First-principles data

## ordered Nb0.5Ta0.5W (space group P4/mmm, #123)
DFT-PBEsol results
Debye temperature ΘD from the average sound velocity: 300.5 K

## PtNiSi2 (space group Pmc21, #26), biaxial ε∥ = -2.4%, (100) plane
DFT-PBE results
atomic volume: 13.5 Å^3/atom

## iridium, at 20 GPa
DFT (r2SCAN) results
atomic volume: 13.6 Å^3/atom
expt.: Ir (Fm-3m) at ambient pressure: volume = 14.15 Å³/atom (diffraction)

## NaIn3 (space group Pm-3m, #221)
r2SCAN+D3(BJ) results
remark: doubtful
density of states within about 0.2 eV of the Fermi energy: 0.462 states/eV per atom
avg. Fermi velocity vF: 10.60 10⁵ m/s

## ZrNb5N6 (space group R32, #155), +4.5% biaxial (10-10) strain at constant perpendicular cell length
DFT-PBEsol results
strain energy: 93.75 meV/atom
mean in-plane normal stress in the tension-positive convention: 28.41 GPa

## Ca2SbF (space group P4/mmm, #123)
DFT-PBEsol results
Hill-averaged shear modulus GH: 34.10 GPa
E_VRH: 83.04 GPa
C11: 94.55 GPa
C12: 41.32 GPa
C13: 18.06 GPa
C33: 98.45 GPa

## AgInSe2 (space group P4/mmm)
DFT (LDA) results
remark: doubtful
avg. Fermi velocity vF: 8.233 10⁵ m/s

## ordered W0.5Mo0.5Se2 (space group Pmmn, #59), biaxial ε∥ = -0.5%, (010) plane
PET-OMat-S+D3(BJ) (machine-learned potential) results
strain energy: 0.616 meV/atom
mean in-plane normal stress in the tension-positive convention: -1.040 GPa

## Co (space group Fm-3m)
DFT-PBE results
atomic volume: 10.9 Å^3/atom
expt.: volume = 11.13 Å³/atom (diffraction)

## NaLi2CuTiSe4 (space group P-42m, #111), biaxial ε∥ = -1%, (001) plane
DFT-PBE results
strain energy: 0.851 meV/atom
mean in-plane normal stress in the tension-positive convention: -0.502 GPa

## KCuH3 (space group I4/mcm, #140), +2.4% [110] uniaxial strain
PET-OMat-S+D3(BJ) (machine-learned potential) results
frequency of the lowest Γ-point optical mode (negative values denote imaginary frequencies): 96.43 cm⁻¹

## Pt6AgIn (space group P4/mmm, #123), biaxial ε∥ = +1%, (110) plane
MACE-MPA-0 (machine-learned potential) results
strain energy: 2.536 meV/atom
mean in-plane normal stress in the tension-positive convention: 2.505 GPa

## ZrTi2MoSi8 (space group C222, #21), -2.4% [001] uniaxial strain
SevenNet-0 (machine-learned potential) results
strain energy: 4.197 meV/atom
uniaxial tensile stress (negative in compression): -3.996 GPa

## In2Ga3AlP6 (space group Cm, #8), +3% [010] uniaxial strain
GFN1-xTB (tight binding) results
atomic volume: 23.5 Å^3/atom

## calcite-type InBO3 (space group R-3c)
DFT-PBEsol results
frequency of the lowest Γ-point optical mode (negative values denote imaginary frequencies): 149.5 cm⁻¹
mean electronic dielectric constant ε∞: 3.693
static refractive index n(0) averaged over directions: 1.922
birefringence n∥ − n⊥ relative to the optic axis: -0.134
expt.: refractive index = 1.8733 (at 643.8 nm, in the basal plane, minimum-deviation prism)

## magnesium tin nitride (space group P3m1, #156), at 5 GPa
DFT-PBEsol results
atomic volume: 13.5 Å^3/atom

## ScInO3 (space group R3c, #161)
SevenNet-l3i5 (machine-learned potential) results
formation energy: -2.52 eV/atom

## MgZnO2 (space group P3m1)
SevenNet-l3i5 (machine-learned potential) results
bulk modulus B: 120 GPa

## MgZnSeTe (space group Pmm2, #25)
PBEsol+U results
frequency of the lowest Γ-point optical mode (negative values denote imaginary frequencies): 53.05 cm⁻¹

## NiB (space group Pnma)
LAK results
Fermi-level density of states: 0.354 states/eV per atom

## IrPtO4 (space group Cmmm, #65), +2% [100] uniaxial strain, lateral dimensions fixed
MACE-MPA-0 (machine-learned potential) results
strain energy: 4.271 meV/atom
uniaxial tensile stress (negative in compression): 5.928 GPa

## germanium carbide (space group Pm, #6), +0.5% [100] uniaxial strain
DFT-PBE results
unit-cell edge length a: 5.041 Å
b: 2.812 Å
c lattice constant: 7.490 Å
ρ: 5.556 g/cm^3
mean distance to the closest neighbouring atom: 1.829 Å
minimum distance from Ge to its nearest neighbors: 2.039 Å

## Ga5AlN6 (space group P3m1, #156), +1% [11-20] uniaxial strain
DFT-PBEsol results
⟨ε⊥⟩: -0.248 %

## Pb2Si3C4Ge (space group R3m, #160), with the lattice vectors of Sn2Si3C4Ge
DFT (r2SCAN) results
calculated band-gap energy: 0.00 eV